Ni8AlSi2 in R-3c was studied in r2SCAN, where its volume equals 10.8 Å³ per atom.
SrFe2As2 in I4/mmm was studied in r2SCAN, where its volume equals 20.0 Å³ per atom. Experimentally, it has a volume of 19.04 Å³/atom (diffraction).
SrAg2GeS4 in #121 was studied in r2SCAN, where its volume equals 22.5 Å³ per atom.
Cs6Ni5F16 in #64 was studied in r2SCAN, where its volume equals 17.8 Å³ per atom.
BiInO2 in #11 was studied in r²SCAN+rVV10, where its volume equals 16.7 Å³ per atom.
Within r2SCAN, YPb3 in Pm-3m is found to have a volume of 28.7 Å³ per atom. In the lab, it shows a volume of 27.89 Å³/atom (diffraction).
Within HSE06, TmCuO2 in #166 is found to have a volume of 14.7 Å³ per atom.
MnZr4(PO4)6 in #148 was studied in r2SCAN, where its volume equals 14.2 Å³ per atom.
Within HSE06, La2SnO5 in #62 is found to have a volume of 15.4 Å³ per atom.
NaLiTe in #62 was studied in PBE0, where its volume equals 24.4 Å³ per atom. When NaLiTe (Pnma) is measured, the volume is 25.07 Å³/atom (diffraction).
NaCa2PrF8 in #139 was studied in r²SCAN+rVV10, where its volume equals 13.7 Å³ per atom.
Within HSEsol, tribarium tungstate in #225 is found to have a volume of 16.8 Å³ per atom.
BaZnOTe in #63 was studied in r2SCAN, where its volume equals 23.7 Å³ per atom.
Ti5Bi in #65 was studied in r²SCAN+rVV10, where its volume equals 18.4 Å³ per atom.
Within HSE06, ScAl(BO3)2 in R-3 is found to have a volume of 8.9 Å³ per atom.
Within r2SCAN, La4Mg3Al in #166 is found to have a volume of 30.3 Å³ per atom.